Calculated properties

We ran Hartree-Fock on Ba3Bi4Cu2Mg2 in P-3m1 and found that its cell volume per atom is 36.3 A^3/atom.

When KAgC2 in P4/mmm is calculated with r2SCAN, the cell volume per atom is 23.9 A^3/atom.

We ran HISS on Hf2Ti3Ir in R-3m and found that its cell volume per atom is 18.0 A^3/atom.

We ran r2SCAN+D3(BJ)-ATM on double perovskite Ba2ScTaO6 in Fm-3m and found that its cell volume per atom is 13.9 A^3/atom.

When Lu2SbTe in R3m is calculated with PET-MAD-S 1.6 (machine-learned potential), the cell volume per atom is 27.7 A^3/atom.

We ran PET-OMat-S (machine-learned potential) on AlGePt in F-43m and found that its cell volume per atom is 17.9 A^3/atom.

When magnesium gallium selenide (MgGa2Se4) in P-42m is calculated with r2SCAN, the cell volume per atom is 25.4 A^3/atom.

When RbS2Y in R-3m (P = 2 GPa) is calculated with PBEsol, the cell volume per atom is 25.4 A^3/atom. In experiments on RbS2Y (R-3m) at ambient pressure, the volume is 26.95 Å³/atom (302 K, diffraction).

We ran PET-OMat-S (machine-learned potential) on Ba2Pt3Ga in Pmm2 and found that its cell volume per atom is 26.9 A^3/atom.

We ran HSE06 on MnPZn in P4/nmm (remark: doubtful: it relaxed to a cell whose proportions differ from the given one's by over 8%) and found that its cell volume per atom is 15.9 A^3/atom.

We ran PBEsol on CdS3Zn2 in I-4m2 ((001) biaxial strain, ε = +1.5%) and found that its cell volume per atom is 21.1 A^3/atom.

When In2NP in P-4m2 is calculated with PET-OMat-S (machine-learned potential), the cell volume per atom is 20.8 A^3/atom.

We ran r2SCAN on As4MgSi2Zn in I-4 and found that its cell volume per atom is 22.4 A^3/atom.

We ran HISS on ordered Cd0.75Zn0.25Te in Pm and found that its cell volume per atom is 33.1 A^3/atom.

We ran r2SCAN on AlCuPt2 in I4/mmm and found that its cell volume per atom is 13.8 A^3/atom.

We ran r2SCAN on AlRuW in P3_112 and found that its cell volume per atom is 14.6 A^3/atom.

When Y2GaSi in Pm is calculated with r2SCAN, the cell volume per atom is 22.8 A^3/atom.

When brookite titanium dioxide in Pbca is calculated with GFN1-xTB (tight binding), the cell volume per atom is 9.6 A^3/atom. In experiments on it, the volume is 10.72 Å³/atom (diffraction).

We ran mBEEF on HfMg2Pt3 in P4/mmm and found that its cell volume per atom is 16.1 A^3/atom.

When CsCl-type cesium iodide (P = 1 GPa) is calculated with PBEsol, the cell volume per atom is 42.8 A^3/atom. Experimentally, CsI (Pm-3m) at ambient pressure has a volume of 47.62 Å³/atom (diffraction).

When Ag2GeTe3 in Imm2 is calculated with r2SCAN, the cell volume per atom is 31.4 A^3/atom.

We ran PBEsol on Ga5InP6 in Pmm2 and found that its cell volume per atom is 20.9 A^3/atom.

When AsCaCdSbSr in Cmc2_1 is calculated with vdW-DF-cx, the cell volume per atom is 28.5 A^3/atom.

We ran SOGGA on silver telluride (Ag2Te) in P2_12_12_1 and found that its cell volume per atom is 21.6 A^3/atom. Experiment gives Ag2Te (P21/c) a volume of 22.58 Å³/atom (295 K, diffraction).

We ran r2SCAN+rVV10 on Al2Ni in P-3m1 and found that its cell volume per atom is 13.4 A^3/atom.

When germanium diselenide (GeSe2) in P6_3mc ((0001) biaxial strain, ε = -3%) is calculated with LDA, the cell volume per atom is 20.9 A^3/atom.

We ran r2SCAN+rVV10 on B4MnW in Immm and found that its cell volume per atom is 8.5 A^3/atom.

We ran LDA on CaCl2-type platinum dioxide and found that its cell volume per atom is 10.4 A^3/atom.

We ran rev-vdW-DF2 on boron monosulfide (BS) in R3m and found that its cell volume per atom is 13.7 A^3/atom.

When Mo2Ti2V in R-3m is calculated with PBEsol, the cell volume per atom is 15.0 A^3/atom.

We ran r2SCAN on Pt3V in Pm-3m (uniaxial [001] strain of -1.5%) and found that its cell volume per atom is 14.7 A^3/atom. Experiment gives unstrained Pt3V (Pm-3m) a volume of 14.59 Å³/atom (diffraction).

We ran r2SCAN on ZnGaPO in Pca21 and found that its cell volume per atom is 15.6 A^3/atom.